Simulation summary

compound, symmetry, case, functional, remark, result, experimental value
GeSi₂O₆, "C2, monoclinic", "neutral Si_Ge, 36-atom cell, from the pure elements", WC, doubtful: it includes the strain energy of another functional's geometry, ΔEf -3.72 eV, -
TiTaCN, "R3m, rhombohedral", "(112̄0) surface, 9.2 Å film", GGA-PBE, doubtful: it includes the strain energy of another functional's geometry, E_surf 3.00 J/m², -
CdGeP2, R3m, "In substituting for Ge, 1 in 7", PET-OMat-S (machine-learned potential), -, substitution energy E_sub -0.48 eV, -
Ag4AlIn3Te8, C2, -, r2SCAN meta-GGA, -, mean interatomic distance between indium and its 4 nearest neighbouring atoms 2.814 Å; mean interatomic distance between aluminum and its 4 nearest neighbouring atoms 2.650 Å, -
rock-salt strontium monoxide, "Fm3̄m, cubic", "(110) surface, 9.1 Å film", HSE06 hybrid DFT, -, computed E_gap 2.62 eV, bulk SrO (Fm-3m): band gap = 5.8 eV
PtHgIn, "P3m1, trigonal", "Si_In (site 3 of 3), 1 in 12", PET-MAD-S 1.6 (machine-learned potential), -, substitution energy E_sub 0.43 eV, -
GeSi₄, "R3m, rhombohedral", "neutral V_Si (site 4 of 8), 40-atom cell, Ge-rich", GGA-PBE, doubtful: it includes the strain energy of another functional's geometry, ΔEf 2.82 eV, -
WReS₂Te₂, "Pm, monoclinic", -, PBE+D3(BJ), -, DOS within ~0.4 eV of EF 0.436 states/eV per atom; spin polarisation in the vicinity of the Fermi level 4.00 %; largest single-site spin moment (m_max) 0.215 μB, -
HfTaSe2Te2, Pm, "Br substituting for Se (next to 2 Hf and 1 Ta), 1 in 8", PBE+D3(BJ), -, substitution energy E_sub -0.06 eV, -
Pb₂Sn₂S₃Se₃, "C2/m, monoclinic", -, PBE+D3(BJ), -, formation enthalpy -0.39 eV atom⁻¹, -
Mo₃Se₅S, "Cm, monoclinic", -, GLLB-SC, -, orientationally averaged effective hole mass (harmonic average) 0.854 m₀, -
BiSc₂SbTe₆, -, free-standing 2D crystal, GGA-PBE, -, lattice parameter along the a axis 4.230 Å; cell length b 7.525 Å; mean nearest-neighbor separation 2.938 Å; thickness between the outermost atoms 7.270 Å; mean interatomic distance between scandium and its 6 nearest neighbouring atoms 2.972 Å, -
TaN (tantalum(III) nitride), "P6̄m2, hexagonal", -, DFT-LDA, -, DOS within ~0.2 eV of EF 0.040 states/eV per atom, -
WMo₃Se₂Te₆, "P3m1, trigonal", "Al_Mo (site 1 of 3), 11.1% Al", DFT-LDA, -, computed energy separation between the highest filled and lowest empty states 0.000 eV, -
In₂Ga₃As₃Sb₂, "Cm, monoclinic", "neutral V_As (site 3 of 3), 30-atom cell, from the pure elements", GGA-PBEsol, -, ΔEf 1.63 eV, -
Ge₂STe, "Cm, monoclinic", "neutral Hᵢ, 36-atom cell", GGA-PBE, -, largest displacement magnitude among host-lattice atoms 0.451 Å, -
Au₃Cu₅Sn₈, "P2/m, monoclinic", "In_Sn (site 3 of 4), 1 in 16", r2SCAN meta-GGA, -, lattice parameter along the a axis 5.222 Å; cell length b 4.205 Å; length of lattice vector c 14.66 Å; mean dopant-site bond length (CN = 6) 2.790 Å; volume change per atom -0.258 %, -
Mg₂CdPI₃, "P4/mmm, tetragonal", -, GGA-PBE, -, lattice parameter along the a axis 5.923 Å; length of lattice vector c 5.788 Å; ρ 4.683 g/cm³; mean nearest-neighbor separation 2.904 Å; mean interatomic distance between iodine and its 4 nearest neighbouring atoms 2.939 Å, -
PtS2, P-3m1, "sheet, 2 layers", GGA-PBEsol, -, computed E_gap 0.76 eV, "PtS2 (1T layered, P-3m1): band gap = 1.03 eV (few layers, film, 3.8 nm, 77 K, STS)"
ZrCuSi₂, "P4/nmm, tetragonal", "In_Si (8-fold site), 1 in 16", SevenNet-0 (machine-learned potential), -, substitution energy E_sub 0.87 eV, -
In (indium metal), -, "(0001) surface slab, about 8 Å thick, with Ag for the outermost In", GGA-PBE, -, DOS within ~0.2 eV of EF 0.389 states/eV per atom, -
TiNbO₄, "Cmmm, orthorhombic", "(010) surface, 10.0 Å film", PET-MAD-S 1.6 (machine-learned potential), -, E_surf 0.65 J/m², -
Si₅C₃, "P4̄3m, cubic", -, r2SCAN+rVV10, -, volume per atom 12.5 Å^3/atom, -
C54 titanium disilicide, "Fddd, orthorhombic", "(100) surface, 3.6 Å film", DFT-LDA, -, DOS within ~0.2 eV of EF 0.683 states/eV per atom, -
TiVGe₂Si₂, "C2, monoclinic", -, r2SCAN meta-GGA, -, computed E_gap 0.00 eV, -
AgCu, "P4/nmm, tetragonal", -, r2SCAN meta-GGA, -, DOS within ~0.2 eV of EF 0.269 states/eV per atom; Fermi-surface average of vF 11.22 10⁵ m/s, -
ScTaC2, R-3m, -, GGA-PBEsol, doubtful: it includes the strain energy of another functional's geometry, formation enthalpy -0.82 eV atom⁻¹, -
PtSn₄, "Ccce, orthorhombic", "(001) surface, 9.6 Å film", PW91, doubtful: it includes the strain energy of another functional's geometry, E_surf 0.58 J/m², -
Cd4Se3S, P-43m, "Cl substituting for S, 1 in 4", GGA-PBE, -, substitution energy E_sub 0.13 eV, -
Y₂O₂Te (yttrium oxytelluride), "I4/mmm, tetragonal", "neutral V_Te, 25-atom cell, from the pure elements", DFT-LDA, doubtful: it includes the strain energy of another functional's geometry, ΔEf 3.59 eV, -
WFeCo₂P₂, "Pmn2₁, orthorhombic", -, MACE-MPA-0 (machine-learned potential), -, volume per atom 11.4 Å^3/atom, -
HfNbCN, "P4/mmm, tetragonal", "P_C, 25% P", r2SCAN meta-GGA, -, DOS within ~0.4 eV of EF 0.267 states/eV per atom, -